MgZnSn2O6 [R3], (11-20) in-plane biaxial strain of +3%, no out-of-plane cell relaxation
functional: HSE06@PBE
computed Eg: 3.18 eV

CrB4 [Immm]
functional: optB86b-vdW
computed Eg: 0.00 eV

Sr2TiPbO6 [I4/m]
functional: MACE-MPA-0 (machine-learned potential)
volume per atom: 13.7 Å3/atom

AlTaO4 [C2/c]
functional: PBEsol
a-axis lattice constant: 6.330 Å
lattice constant b: 10.01 Å
c-axis length: 4.721 Å
calculated density: 7.971 g/cm³
mean nearest-neighbour distance: 1.858 Å
conventional unit cell angle β: 130.8 degrees
measured: AlTaO4 (alumotantite, Pbcn): density = 7.47 g/cm³

MgIn3 [P4/mmm], Cmmm starting structure
functional: PBE+D3(BJ)
density of electronic states g(E) within roughly 0.2 eV on either side of the Fermi level: 0.441 states/eV per atom
total energy with respect to the P4/mmm structure: 0.00 meV atom⁻¹

Cs2RbBr3 [I4/mmm]
functional: r2SCAN+D4+SOC
computed Eg: 4.62 eV

Cs2LuAgI6 [Fm-3m]
functional: PBE
remark: doubtful: it includes the strain energy of another functional's geometry
enthalpy of formation: -1.32 eV per atom

wurtzite AlAs [P63mc]
functional: GFN1-xTB (tight binding)
Voigt–Reuss–Hill shear modulus: 27.41 GPa
aggregate Young's modulus Y (VRH): 72.38 GPa
C11: 105.9 GPa
C12: 54.07 GPa
C13: 37.44 GPa
C33: 134.2 GPa
measured: AlAs (F-43m): shear modulus = 42.4 GPa, Young's modulus = 116 GPa

Sc2Al2As3N [I4/mmm]
functional: MACE-MPA-0 (machine-learned potential)
lowest optical phonon frequency at Γ (imaginary shown as negative): -77.84 cm⁻¹

NbNi9In2 [P4/mmm]
functional: PBEsol
volume per atom: 12.2 Å3/atom

rutile-type ZrO2 [P42/mnm], +1.2% isotropic strain within the (100) plane
functional: PBE
remark: without LO-TO splitting
highest optical phonon frequency at Γ: 741 cm⁻¹
measured: unstrained ZrO2 (monoclinic, P21/c): highest zone-centre phonon = 753 cm⁻¹ (powder, Raman spectroscopy)

Li2Co3Ni3C2 [P-4m2]
functional: RPBE
volume per atom: 10.7 Å3/atom

SrGa2Se4 [Cccm], -1.2% isotropic strain within the (010) plane
functional: r2SCAN
average electron effective mass: 0.35 mₑ

In2Al2As2SbP [Pm], +2% isotropic strain within the (100) plane
functional: HSE06
computed Eg: 0.99 eV

ZrMo2N3 [C2/m]
functional: PBE
average Mo-site bond length (6 nearest neighbors): 2.204 Å

KAu3S2 [C2/m], on the lattice of RbAu3S2
functional: HSE06@PBE
computed smallest direct gap: 2.313 eV